r²SCAN+rVV10 run on Cs7AsTe2 (P21/m) finished: bulk modulus = 12 GPa
r²SCAN run on tetragonal Mg-Pt-In compound Mg5PtIn (P4/mmm) finished: heat of formation = -0.41 eV/atom
the study of doping limits (r²SCAN, against HSE06's band edges) run on SmScSeS2 (Pna21) finished: n-type pinning energy below the CBM = 0.27 eV
r²SCAN run on tetragonal La-Al compound LaAl2 (I4_1/amd) finished: average energy of a set of vacancies = 2.22 eV
PBEsol run on trigonal hafnium niobium nitride HfNbN2 (P-3m1) finished: crystal density = 11.15 g/cm3, E_hull (compound itself excluded from the hull) = 177 meV/atom, DOS at the Fermi level = 0.35 per eV per atom
r²SCAN+rVV10 run on tetragonal Cs2IN3 (I4/mmm), (112) face finished: surface energy = 0.24 J/m^2
r²SCAN run on orthorhombic NiPSe (Pbca) finished: bulk modulus = 116 GPa
r²SCAN run on cubic scandium platinum boride Sc8Pt24B (Pm-3m), neutral Sc vacancy, at the Sc-rich extreme finished: defect formation enthalpy ΔHf = 5.50 eV
r²SCAN+rVV10 run on trigonal calcium gold iodide Ca3AuI5 (P-3m1) finished: heat of formation = -1.61 eV/atom
r²SCAN+rVV10 run on Rb2Te3 (Cmc21) finished: cell volume per atom = 40.5 Å³ per atom [experiment: Rb2Te3 (Pnma): volume = 40.83 Å³/atom (diffraction)]
r²SCAN+rVV10 run on Li2GaC3 (P-3m1) finished: heat of formation = -0.07 eV/atom
HSE06 run on monoclinic indium aluminum antimonide InAl2Sb3 (Cc) finished: calculated energy band gap = 1.62 eV
r²SCAN run on Sc3Hf4Co4Cu3Sn3Sb4 (Imm2) finished: crystal density = 8.88 g/cm3, E_hull (compound itself excluded from the hull) = 19 meV/atom, crystal binding energy relative to isolated atoms = 4.83 eV/atom
r²SCAN+U+rVV10 run on rhombohedral AsGeNi2O7Tl (R-3) finished: crystal density = 6.43 g/cm3, E_hull (compound itself excluded from the hull) = 23 meV/atom
r²SCAN+rVV10 run on tetragonal FMg4N2Na2P4RbTh2 (I4/mmm), (001) face finished: surface energy = 0.34 J/m^2
r²SCAN run on Nb5GaGe3 (P63/mcm) finished: G = 97 GPa, Young's modulus = 247 GPa
r²SCAN run on FeGa4 (P4/mmm) finished: heat of formation = 0.04 eV/atom
r²SCAN run on monoclinic La9O20 (C2/m) finished: calculated smallest direct gap = 1.82 eV
r²SCAN+rVV10 run on LiAlSiTe4 (I-4) finished: calculated energy band gap = 1.56 eV
r²SCAN run on angelellite (Fe4O3(AsO4)2) (P-1) finished: bulk modulus = 130 GPa
HSE06 run on monoclinic H2MgO4Pt (C2/c) finished: calculated energy band gap = 4.19 eV
r²SCAN run on hexagonal cobalt tantalum sulfide CoTa3S6 (P6_322), (0001) face finished: surface energy = 0.55 J/m^2
r²SCAN+rVV10 run on InBS3 (R-3c) finished: bulk modulus = 77 GPa
r²SCAN run on hexagonal lanthanum manganese silicide La3MnSi5 (P-62c), neutral Mn vacancy finished: vacancy-induced change in total magnetic moment = 3.48 μ_B